| Crystal | Symmetry | Case | Theory | Remark | Result | experiment |
|---|---|---|---|---|---|---|
| AuGaTe2 | I4/mcm | - | DFT (PBEsol) | - | formation energy from the elements 0.11 eV atom⁻¹ | - |
| Pt₁₀CuNi | P2/m, monoclinic | - | r2SCAN meta-GGA | - | electron spin polarization in an energy window around EF -4.91 % | - |
| Ba₃ScTi₂O₉ | P3̄m1, trigonal | - | DFT (PBEsol) | - | calculated band gap 0.00 eV | - |
| Kr | Fm-3m | - | MS0 | - | CBM effective mass 0.54 m₀ | Kr (solid, Fm-3m): electron mass = 0.5 m_e (from Wannier series of methyl iodide impurity, impurity absorption spectra) |
| TiRhCuSn | F4̄3m, cubic | - | HISS | doubtful: the gap is so narrow that the bands may be inverted | hole effective mass mh* harmonically averaged over directions 0.534 m₀ | - |
| Ta₄Co | I4/m, tetragonal | - | DFT (PBEsol) | doubtful: it relaxed to a cell whose proportions differ from the given one's by over 8% | average volume per atom 16.2 Å³ per atom | - |
| A-lanthanum sesquioxide | - | sheared by +1.5% between the [11̄00] and [0001] axes | PBEsol+D3(BJ) | doubtful | hole effective mass mh* harmonically averaged over directions 1.450 m₀ | - |
| Ba2Pt2Au2BiAsP2 | P4mm | - | DFT-LDA | doubtful: it includes the strain energy of another functional's geometry | formation energy from the elements -0.77 eV atom⁻¹ | - |
| Ga₂AlB₂N₅ | Imm2, orthorhombic | sheared by +1.8% between the [010] and [001] axes | DFT (PBEsol) | - | E_onset (α = 10 μm⁻¹) 4.454 eV; R at 589 nm 17.09 %; n(589 nm) 2.410; optical constant k at λ = 589 nm 0.000; n(193 nm) 3.052; optical constant k at λ = 193 nm 0.800 | - |
| Ca₂Ni₂Cu | Immm, orthorhombic | - | SevenNet-l3i5 (machine-learned potential) | - | Hill shear modulus 25.52 GPa; VRH Young's modulus 67.70 GPa; Poisson's ratio (Hill) 0.326; polycrystalline P-wave velocity 4.588 km/s; S-wave velocity of the polycrystalline material 2.331 km/s; θD from the mean sound velocity 294.3 K | - |
| diindium trioxide (In₂O₃) | Pbca, orthorhombic | - | HSE06 hybrid DFT | - | calculated band gap 2.62 eV | In2O3 (bixbyite, Ia-3): optical gap = 3.71 eV |
| LaPd3B | Pm-3m | - | r2SCAN meta-GGA | - | average volume per atom 16.9 Å³ per atom | volume = 15.13 Å³/atom (diffraction) |
| PbGe₃Te₄ | Cm, monoclinic | - | DFT (PBEsol) | - | average volume per atom 28.3 Å³ per atom | - |
| ZrPt₆Al | P4/mmm, tetragonal | - | r2SCAN meta-GGA | - | calculated band gap 0.00 eV | - |
| Ba₂ZnSeO₆ | Fm3̄m, cubic | - | HSE06 hybrid DFT | - | calculated band gap 1.42 eV | - |
| Ni3Co4Ag | Cm | - | PET-OMat-S (machine-learned potential) | - | Hill shear modulus 70.95 GPa; VRH Young's modulus 187.1 GPa; Poisson's ratio (Hill) 0.319; polycrystalline P-wave velocity 5.374 km/s; S-wave velocity of the polycrystalline material 2.772 km/s; θD from the mean sound velocity 407.2 K | - |